First-principles data

Within HSE06 hybrid DFT, baddeleyite-type LuOF is found to have a mean atomic volume of 13 A^3/atom. RbTeF5 [Ima2] was studied in r2SCAN meta-GGA, where its mean atomic volume equals 19 A^3/atom. In the lab, RbTeF5 (Pnma) shows a volume of 18.03 Å³/atom (diffraction). LaScSiO5 [C2/c] was studied in DFT (PBE), where its mean atomic volume equals 13 A^3/atom. Within r2SCAN meta-GGA, Eu3Cu2P2N [I4/mmm] is found to have a mean atomic volume of 18 A^3/atom. Within r2SCAN meta-GGA, NaCaYF6 [Imm2] is found to have a mean atomic volume of 13 A^3/atom. VNiB2 [Pmma] was studied in DFT (PBE), where its mean atomic volume equals 9 A^3/atom. ZrCl3 [Cmcm] was studied in r2SCAN+D4, where its mean atomic volume equals 25 A^3/atom. In the lab, ZrCl3 (C2/m) shows a volume of 40.84 Å³/atom (diffraction). Within r2SCAN meta-GGA, Nb2V4O13 [Cm] is found to have a mean atomic volume of 12 A^3/atom. Lu2Ni3Ga [R-3m] was studied in r2SCAN meta-GGA, where its mean atomic volume equals 15 A^3/atom. CuCrBr5 [C2/m] was studied in r2SCAN+rVV10, where its mean atomic volume equals 26 A^3/atom. Li2PbO3 [C2/m] was studied in r2SCAN meta-GGA, where its mean atomic volume equals 11 A^3/atom. Within r2SCAN+rVV10, Ba4LaSbTe4 [R3m] is found to have a mean atomic volume of 41 A^3/atom. Ba2ClF3 [P4/nmm] was studied in r2SCAN meta-GGA, where its mean atomic volume equals 22 A^3/atom. Within r2SCAN meta-GGA, TlMnSe2 [P-3m1] is found to have a mean atomic volume of 24 A^3/atom. Within r2SCAN+rVV10, Ac2MgSb4 [Pm] is found to have a mean atomic volume of 33 A^3/atom. rhombohedral Gd2Fe17 [R-3m] was studied in r2SCAN meta-GGA, where its mean atomic volume equals 14 A^3/atom. In experiments on it, the volume is 13.77 Å³/atom (diffraction). Within r2SCAN meta-GGA, MgPb5 [P4/mmm] (treated as non-magnetic) is found to have a mean atomic volume of 29 A^3/atom. Sc5Rh2In4 [Pbam] was studied in r2SCAN meta-GGA, where its mean atomic volume equals 20 A^3/atom. Within r2SCAN+U, MnHfO3 [Cmcm] is found to have a mean atomic volume of 11 A^3/atom. Within DFT (PBE), RbCrI3 [P63/mmc] is found to have a mean atomic volume of 39 A^3/atom. Experiment gives RbCrI3 (C2) a volume of 37.65 Å³/atom (diffraction). CsKNaSb [R3m] was studied in r2SCANh, where its mean atomic volume equals 39 A^3/atom. Sr5PtCdTl [Ima2] was studied in r2SCAN meta-GGA, where its mean atomic volume equals 36 A^3/atom. Gd2NiSi3 [C222_1] was studied in r2SCAN meta-GGA, where its mean atomic volume equals 19 A^3/atom. H2POI3 [Cm] was studied in optB86b-vdW, where its mean atomic volume equals 26 A^3/atom.